| compound | space group | system | lab value | method | remark | result |
|---|---|---|---|---|---|---|
| YAlN2 | P3m1 | (11-20) surface, 5.2 Å film | - | PBEsol | - | electron affinity (EA) 2.40 eV |
| In$_{4}$PAsSb$_{2}$ | #160 | - | - | r2SCAN | - | unit cell dimension a 4.442 angstrom; cell parameter along the c axis 43.66 angstrom |
| Ga$_{3}$PAsSb | #156 | - | - | MS2 | doubtful: it includes the strain energy of another functional's geometry | formation energy from the elements -0.24 eV atom⁻¹ |
| GaAl$_{2}$N$_{3}$ (gallium aluminum nitride) | #156 | neutral Ga-on-Al antisite (site 1 of 2), supercell of 24 atoms | GaAl2N3 (alloy, P63mc): band gap 4.87 eV (film, optical transmittance and reflectance) | PBEsol | - | computed max. energy gap near E$_{F}$ 2.861 eV; computed ε(lowest unoccupied) − ε(highest occupied) 2.861 eV |
| intermetallic W$_{2}$Cr$_{5}$ | #12 | - | - | PBEsol | - | mean atomic volume 12.6 Å³ per atom |
| anatase HfO$_{2}$ | - | - | HfO2 (tetragonal, P42/nmc): density 10.01 g/cm³ (theoretical density) | PBEsol | - | unit cell dimension a 3.987 angstrom; cell parameter along the c axis 10.51 angstrom; crystal density 8.372 g cm⁻³; mean nearest-neighbor separation 2.056 angstrom; minimum distance between any two atoms 2.056 angstrom |
| chalcopyrite MgSnAs2 | I-42d | - | - | LDA | - | computed E$_{g}$ 0.26 eV |
| MgP$_{2}$SnS$_{6}$ | #5 | nanosheet, layer count 1 | - | HSE06@PBE | - | E$_{vac}$ − E$_{VBM}$ 6.07 eV |
| LiBeP (lithium beryllium phosphide) | #129 | (100) face, slab thickness = 9.0 Å | - | HSE06@PBE | - | computed E$_{g}$ 2.02 eV |
| Sb2SSeTe | P21/m | sheet, 1 layer | - | PBE+D3(BJ) | - | computed E$_{g}$ 0.64 eV |
| GaAlAsP | #8 | - | - | PBEsol | - | formation energy from the elements -0.43 eV atom⁻¹ |
| NaBiCl$_{4}$ (sodium bismuth chloride) | #12 | - | - | PET-OMAD-S+D3(BJ) (machine-learned potential) | without LO-TO splitting | highest optical phonon frequency at Γ 248 1/cm |
| KF (potassium fluoride) | #225 | (001) face, slab thickness = 13.5 Å | - | PBE | - | mean nearest-neighbor separation 2.693 angstrom; geometric slab thickness excluding atomic radii 10.85 angstrom; minimum distance between any two atoms 2.683 angstrom |
| LiI | Fm-3m | (110) surface, 10.6 Å film | LiI (Fm-3m): ionisation energy 7.3 eV (photoemission threshold) | PBEsol+D3(BJ) | - | E$_{vac}$ − E$_{VBM}$ 5.56 eV |
| NbW$_{2}$MoSe$_{8}$ (niobium tungsten molybdenum selenide) | #156 | In dopant on a W site (site 2 of 2), sublattice concentration 1/8 | - | PBEsol | - | electronic DOS in a window of about ±0.4 eV centered on the Fermi energy 0.360 states/eV per atom |
| antifluorite Rb2S | Fm-3m | - | - | HSE06@PBE | - | computed E$_{g}$ 2.87 eV |
| 1T-NiTe$_{2}$ | - | (11-20) face, slab thickness = 9.6 Å | - | PET-OMat-S (machine-learned potential) | - | specific surface energy 0.56 J m-2 |
| Y$_{2}$Al$_{2}$GeSi | #38 | (010) face, slab thickness = 8.0 Å | - | PBE | - | work function φ 3.26 eV |
| Ti2Zr3N5 | Immm | - | - | revPBE | - | mean atomic volume 11.4 Å³ per atom |
| SnGe$_{3}$Si$_{2}$N$_{8}$ | #44 | - | - | PBE+D3(BJ) | - | computed max. energy gap near E$_{F}$ 2.196 eV; computed ε(lowest unoccupied) − ε(highest occupied) 2.196 eV |
| Ga$_{2}$SeS | #31 | (110) face, slab thickness = 10.4 Å | - | LAK | doubtful: it includes the strain energy of another functional's geometry | specific surface energy 0.52 J m-2 |
| SnBiSbTe$_{4}$ | #160 | nanosheet, layer count 1 | - | LDA | - | electron affinity (EA) 4.47 eV |
| Ga$_{6}$AlAs$_{6}$Sb | #1 | neutral Al-on-Ga antisite (site 1 of 6), 28-atom supercell, elemental reference states | - | SevenNet-l3i5 (machine-learned potential) | - | defect formation enthalpy ΔH$_{f}$ -0.24 eV |
| W2MoS5Se | Cm | sheet, 1 layer | - | LDA | doubtful | E$_{vac}$ − E$_{VBM}$ 6.05 eV |